1. monoclinic Bi2AuRb5 (space group No. 12): r²SCAN calculated Eg^dir 0.49 eV
2. Ba2CdWO6 (space group I4/m): HSE calculated Eg^dir 4.84 eV, ρ 7.61 g/cm^3, decomposition energy (negative if stable) -29 meV/atom
3. rhombohedral silicon carbide (space group No. 166): GGA-PBE calculated Eg^dir 1.80 eV [observed: SiC (cubic, F-43m): smallest direct gap 6.0 eV (300 K)]
4. AgPdF3 (space group R-3c): r²SCAN calculated Eg^dir 1.94 eV
5. orthorhombic VMnF4 (space group No. 65): GGA-PBE calculated Eg^dir 0.58 eV
6. tetragonal MoLaSbO6 (space group No. 113): HSE calculated Eg^dir 4.18 eV
7. tetragonal Ca2RbBrCl4 (space group No. 140): r2SCAN+rVV10 calculated Eg^dir 5.05 eV
8. Na2PdBr4 (space group P21/c): HSE calculated Eg^dir 2.32 eV
9. tetragonal WK2Br6 (space group No. 87): HSE calculated Eg^dir 1.28 eV
10. tetragonal RuCoBa2O6 (space group No. 139): r²SCAN calculated Eg^dir 0.53 eV
11. AgBr9 (space group C2): HSE calculated Eg^dir 1.93 eV
12. perovskite GaLuO3: HSE calculated Eg^dir 5.72 eV, ρ 9.08 g/cm^3 [observed: GaLuO3 (phase not stated): density 8.8 g/cm³]
13. tetragonal PtNa2H4 (space group No. 139): r2SCANh calculated Eg^dir 3.24 eV, ρ 4.54 g/cm^3, decomposition energy (negative if stable) -38 meV/atom
14. trigonal CuLu2Se3Br (space group No. 156): HSE calculated Eg^dir 2.43 eV
15. cubic thallium hexafluoroarsenate (space group No. 225): HSE calculated Eg^dir 6.40 eV
16. pyrochlore cadmium osmate: r²SCAN calculated Eg^dir 0.34 eV [observed: smallest direct gap 0.16 eV (pyrochlore, 0 K, optical conductivity)]